First-principles data

When Sc5RuS4 in I4/m is calculated with DFT (r2SCAN), the bulk modulus is 81 GPa.
When Sr3PtBO2N in P4/nmm is calculated with r2SCAN+rVV10, the bulk modulus is 112 GPa.
We ran DFT (r2SCAN) on Sc2MoAl3 in R-3m and found that its bulk modulus is 113 GPa.
We ran DFT (r2SCAN) on Tb3Ni4P4 in Immm and found that its bulk modulus is 144 GPa.
We ran r2SCAN+rVV10 on H6Si2C2O3 in C2 and found that its bulk modulus is 13 GPa.
When CuAl2 in Fddd is calculated with DFT (r2SCAN), the bulk modulus is 113 GPa. Experimentally, CuAl2 (I4/mcm) has a bulk modulus of 113.4 GPa (4.2 K, ultrasonic pulse-echo).
When NbGe2 in P6222 is calculated with r2SCAN+rVV10, the bulk modulus is 159 GPa.
We ran DFT (r2SCAN) on MgTiGaB3 in P-3m1 and found that its bulk modulus is 144 GPa.
We ran DFT (r2SCAN) on Ba2YIn2O3 in P4/nmm and found that its bulk modulus is 57 GPa.
When AgIn3Se5 in P1 is calculated with r2SCAN+rVV10, the bulk modulus is 35 GPa.
When B4As3P in P63mc is calculated with r2SCAN+rVV10, the bulk modulus is 151 GPa.
When Na3Nb3MoO12 in R-3 is calculated with DFT (r2SCAN), the bulk modulus is 64 GPa.
When Nb3SbSe6 in P6_322 is calculated with r2SCAN+rVV10, the bulk modulus is 68 GPa.
We ran DFT (r2SCAN) on KHf4Ta2N9 in C2/m and found that its bulk modulus is 81 GPa.
When InGe6Se8 in R-3 is calculated with r2SCAN+rVV10, the bulk modulus is 29 GPa.
When Cs3BiS3 in P2_13 is calculated with r2SCAN+rVV10, the bulk modulus is 14 GPa.
When NaSc(CO3)2 in R-3 is calculated with DFT (r2SCAN), the bulk modulus is 61 GPa.
When Al2CS in C222 is calculated with DFT (r2SCAN), the bulk modulus is 122 GPa.
We ran DFT (r2SCAN) on RbSbTeO6 in P-31c and found that its bulk modulus is 57 GPa.
We ran r2SCAN+rVV10 on Ra5N3 in C2/m and found that its bulk modulus is 19 GPa.
When NiB in Pnma is calculated with DFT (r2SCAN), the bulk modulus is 275 GPa.
We ran DFT (r2SCAN) on Sr2YNbO6 in P21/c and found that its bulk modulus is 148 GPa.
When TiTa2O7 in Ima2 is calculated with DFT (r2SCAN), the bulk modulus is 176 GPa.
We ran r2SCAN+rVV10 on zinc blende SnGe and found that its bulk modulus is 57 GPa.